| Crystal | Symmetry | Method | Result | observed |
|---|---|---|---|---|
| Ta<sub>6</sub>Ba<sub>3</sub>Si<sub>4</sub>O<sub>26</sub> | P-62m, #189 | r2SCAN | cell volume per atom 14.0 Å³/atom | volume = 13.98 Å³/atom (diffraction) |
| BiCaTe<sub>2</sub> | P4/mmm, #123 | r2SCAN | calculated electronic band gap 0.00 eV | - |